DFT results

Within MACE-MPA-0 (machine-learned potential), a (11-20)-oriented surface of ordered Mg0.5Zn0.5O in R-3m (9.1 Å thick) is found to have a surface energy γ of 1.67 J/m².
A (010)-cut slab of CaSb2 (approximately 9 Å thick, with Eu on the outermost Ca sites) was studied in r2SCAN, where its WF equals 3.70 eV.
When Sn3N4 (Fd-3m) is measured, the Vickers hardness is 11 GPa (load 1 N). Within r2SCAN, Sn3N4 in I-43d is found to have an empirically predicted hardness HV of 7.326 GPa.
A (010)-oriented surface of Zr3WRu2Si3 in Amm2 (5.9 Å thick) was studied in r2SCAN (remark: doubtful: it includes the strain energy of another functional's geometry), where its surface energy γ equals 2.64 J/m².
Fe2AsCl in P4mm was studied in PBEsol, where its DOS near EF (about ±0.4 eV) equals 0.523 states/eV per atom, its spin polarization near the Fermi level equals 6.45 % and its highest spin magnetic moment among all atomic sites equals 2.247 μB.
Within LDA, Ti3NiSi4 in Pm is found to have a DOS near EF (about ±0.4 eV) of 0.516 states/eV per atom.
Sn substituting for Ga in ScGaN2 in R-3m (1 in 7) was studied in PBE, where its lattice parameter along the a axis equals 3.148 angstrom, its lattice parameter c equals 15.19 angstrom, its ⟨d⟩ from the doped site to its 6 NNs equals 2.207 angstrom and its ΔV_atom/V_atom equals 1.974 %.
Experiment gives Mo (Im-3m) a mean surface energy of 1.96 J/m² (solid-vapor, at the melting point). A (110)-oriented surface of Mo (15.5 Å thick) was studied in r2SCAN+D3(BJ)-ATM, where its surface energy γ equals 3.28 J/m².
Within PET-MAD-S 1.6 (machine-learned potential), SnCSi10 in Cm is found to have a Voigt–Reuss–Hill shear modulus of 56.72 GPa, a modulus of elasticity (Hill average) of 140.9 GPa, a highest Γ-point phonon frequency of the simulation cell of 664.1 cm⁻¹ and a mixing energy relative to SnSi5 and CSi5 in the Amm2 structure of 8.023 meV/atom.
Measurements on CoO2 (Cm) find a volume of 10.12 Å³/atom (diffraction). O1-CoO2 in P-3m1 was studied in PBE+D3(BJ) (remark: doubtful: the pseudopotential, basis or grid may have caused an error), where its atomic volume equals 9.9 Å³/atom.
The (10-10) surface of AlCu in R-3m (4.8 Å film) was studied in PET-OMat-S (machine-learned potential), where its surface energy γ equals 1.06 J/m².
Within PET-OMat-S (machine-learned potential), Nb3AsP2 in Imm2 is found to have a heat of formation of -0.87 eV per atom.
Within AM05, fluorine replacing oxygen (site 2 of 6) in ordered Hf0.75Zr0.25O2 in Pmm2 (on 1 of 16 sublattice sites) (remark: doubtful) is found to have a M_tot per cell of 0.001 μB and a highest spin magnetic moment among all atomic sites of 0.001 μB.
Measurements on MgI2 (P-3m1) find a volume of 34.18 Å³/atom (150 K, diffraction). Within LDA, CdI2-type MgI2 is found to have an atomic volume of 32.6 Å³/atom.
A freestanding sheet of Sn6MgZnO8 was studied in PBE (remark: doubtful), where its VBM depth below vacuum equals 4.86 eV.
Neutral antisite mercury on the cadmium sublattice in CdHgSeTe in P3m1 (36-atom supercell, elemental reference states) was studied in LDA, where its ΔEf equals 0.52 eV.
Neutral antisite lead on the germanium sublattice in PbGe in F-43m (in the lead-rich limit, using a cell of 32 atoms) was studied in MACE-MPA-0 (machine-learned potential), where its ΔEf equals 0.70 eV.
Within LAK, a neutral hafnium-site vacancy (site 1 of 3) in Hf5ZrC6 in C2/m (periodic cell with 24 atoms) is found to have a DOS near EF (about ±0.4 eV) of 0.311 states/eV per atom.
Gallium replacing aluminum (next to 2 Co and 6 Ni) in CoNi2Al3 in P-3m1 (on 1 of 18 sublattice sites) was studied in PBEsol, where its substitution energy equals 0.50 eV.
In the lab, GaP0.5As0.5 (alloy, F-43m) shows a smallest direct gap of 2.04 eV (polycrystal, 1e+17 carriers per cm³, 300 K, electroreflectance). Within LDA, ordered GaP0.5As0.5 in P3m1 is found to have a calculated minimum direct band gap of 0.805 eV.
Within PBE, the (100) surface of PtPdSi2 in Pmn21 (3.5 Å film) is found to have a WF of 4.84 eV.
A (100)-cut slab of ordered Zr0.5Ti0.5O2 (slab thickness of about 8 Å) was studied in PBE, where its lattice parameter along the a axis equals 3.915 angstrom, its unit-cell edge length b equals 10.23 angstrom, its mean NN distance equals 1.917 angstrom and its thickness excluding van der Waals radii equals 6.622 angstrom.
Silicon replacing nitrogen in Al4AsN3 in P-43m (on 1 of 12 sublattice sites) was studied in PBE+D3 (remark: doubtful), where its M_tot per cell equals 0.255 μB and its highest spin magnetic moment among all atomic sites equals 0.020 μB.
Within r2SCAN, a (11-20)-oriented surface of In3NP2 in P3m1 (5.9 Å thick) is found to have a surface energy γ of 0.68 J/m².